Simulation summary

crystal	space group	method	result	measured
GdCd4O(BO3)3	Cm	PBEsol	net magnetic moment 0.39 μB/atom	-
CdCsDySe3	Cmcm	r2SCAN+D4	lattice constant a 4.250 Å; lattice constant b 15.984 Å; lattice constant c 11.098 Å	a = 4.242, b = 15.827, c = 11.083 Å (153 K, diffraction, on the paper's own axes)
PbBi2S4	Pnma	r2SCAN+D4, Reuss's bound, as under hydrostatic pressure	bulk modulus 20 GPa	bulk modulus = 51 GPa (galenobismutite, single crystal, third-order Birch-Murnaghan fit to 20.9 GPa, X-ray diffraction under pressure)
D023 ZrAl3	I4/mmm	optB86b-vdW	volume 17.3 Å³/atom	volume = 17.28 Å³/atom (diffraction)